First-principles data

## CsUTiTe5 (Pmma), +0.8% biaxial strain in the (001) plane
DFT-PBEsol results
magnetic moment per atom: 0.23 μ_B/atom

## Ca2RuIrO6 (C2/m)
DFT-PBEsol results
magnetic moment per atom: 0.05 μ_B/atom

## MnSeO5 (C2/c)
DFT-HSE06 results
magnetic moment per atom: 0.43 μ_B/atom

## Co2AuSn (P4/mmm)
LDA (VWN) results
magnetic moment per atom: 0.29 μ_B/atom

## Mn3Pd11 (C2/m), on the lattice of Mn3Au11
DFT-PBEsol results
magnetic moment per atom: 1.06 μ_B/atom

## CoPt3 (P4/mmm)
WC results
magnetic moment per atom: 0.70 μ_B/atom
experiment: Co0.25Pt0.75 (Pm-3m): saturation moment per atom 0.61 μB

## Sr2RuAlSe6 (Fm-3m)
DFT-r2SCAN results
magnetic moment per atom: 0.27 μ_B/atom

## gadolinium orthogallate (GdGaO3) (Pm-3m)
DFT-PBEsol results
magnetic moment per atom: 1.40 μ_B/atom

## vanadium(IV) selenide (VSe2) (P4_2/mnm)
DFT-PBEsol results
magnetic moment per atom: 0.08 μ_B/atom

## L10 NiFe, [100]–[001] shear strain: +2.25%
DFT-PBEsol results
magnetic moment per atom: 1.57 μ_B/atom
experiment: unstrained NiFe (alloy, Fm-3m): saturation moment per atom 1.64 μB (magnetic induction)

## LiZrCoPb (P4_2/mmc)
DFT-HSE06 results
magnetic moment per atom: 0.23 μ_B/atom

## ScNi4Co (F-43m)
DFT (LDA) results
magnetic moment per atom: 0.47 μ_B/atom

## ordered Cd2Mn3Te0.5S1.5Se3 (Pm), constrained to the Cd4Zn6TeS3Se6 lattice
DFT-HSE06 results
magnetic moment per atom: 1.50 μ_B/atom

## VCo4Ga3 (Cmmm), Cmmm order with 33% unlike pairs
DFT-PBEsol results
magnetic moment per atom: 0.25 μ_B/atom

## WNiCoCu (F-43m), constrained to the WRhCoCu lattice
DFT-r2SCAN results
remark: doubtful
magnetic moment per atom: 0.50 μ_B/atom

## Ti3Se4 (C2/m)
DFT-HSE06 results
remark: doubtful
magnetic moment per atom: 0.13 μ_B/atom

## MnPtS2 (R-3m), ferromagnetic (11-20) planes stacked antiferromagnetically
mBEEF results
magnetic moment per atom: 0.00 μ_B/atom

## ordered Hf0.25Zr0.75CoPtIn (P-43m)
DFT-HSE06 results
magnetic moment per atom: 0.49 μ_B/atom

## Gd2C (R-3m), -3% uniaxial strain along [0001], other dimensions held
PBEsol+SOC results
magnetic moment per atom: 5.09 μ_B/atom
experiment: unstrained Gd2C (anti-CdCl2-type layered rhombohedral, R-3m): saturation moment per atom 5.2 μB (single crystal, 2 K, vibrating sample magnetometry)

## PuPt2Si2 (P4/nmm)
DFT (LDA) results
remark: not the ground state
magnetic moment per atom: 1.03 μ_B/atom

## Cs2FeBrF6 (I4/mmm)
TASK results
magnetic moment per atom: 0.50 μ_B/atom

## RbTiBr3 (P6_3/mmc), biaxial ε∥ = -1.6%, (11-20) plane
DFT-r2SCAN results
remark: doubtful: the k-mesh, or the interpolation on it, may be too coarse
magnetic moment per atom: 0.28 μ_B/atom

## MnNi6Zn (P-6m2)
DFT-r2SCAN results
magnetic moment per atom: 0.89 μ_B/atom

## MnInF6 (R-3m)
DFT-r2SCAN results
magnetic moment per atom: 0.27 μ_B/atom